Simulation summary

formula & symmetry & case & theory & remark & result & measured \\
\hline
GeO2 & Cc & - & MACE-MPA-0+D3(BJ) (machine-learned potential) & - & formation energy -1.80 eV per atom & GeO2 (phase not stated): formation enthalpy -1.93 eV/atom (298 K) \\
SrSi2 & P-3m1 & - & HSE06 hybrid DFT & doubtful: it includes the strain energy of another functional's geometry & formation energy -0.37 eV per atom & SrSi2 (I41/amd): formation enthalpy -120.9 kJ/mol (298 K, Knudsen effusion mass spectrometry and weight loss) \\
NiAuIn2 & P-3m1 & - & PET-OMat-S (machine-learned potential) & - & shear modulus (Hill average) 24.84 GPa; Young's modulus (Hill average) 67.24 GPa; elastic constant C11 97.92 GPa; elastic constant C12 65.22 GPa; elastic constant C13 53.90 GPa; elastic constant C33 155.3 GPa & - \\
double perovskite NbAlSr2O6 & - & uniaxial [111] strain of +3% & DFT (PBEsol) & - & lowest optical phonon at the zone centre (negative if imaginary) -54.08 cm⁻¹; mean electronic relative permittivity 4.647; long-wavelength refractive index (mean over directions) 2.156; birefringence (extraordinary less ordinary index) 0.020 & - \\
Zr2HfC & C2/c & - & HSE06 hybrid DFT & - & calculated band gap 0.00 eV & - \\
Y5Pb2O12 & C2/m & on the lattice of Y5Ge2O12 & MACE-MPA-0 (machine-learned potential) & - & lowest optical phonon at the zone centre (negative if imaginary) 46.45 cm⁻¹ & - \\
HgSr2I4 & R-3m & in the Ca2HgI4 lattice & DD-r2SCANH & - & calculated smallest direct gap 4.596 eV & - \\
Ga5N2As3 & Imm2 & - & HSE06 hybrid DFT & - & formation energy -0.26 eV per atom & - \\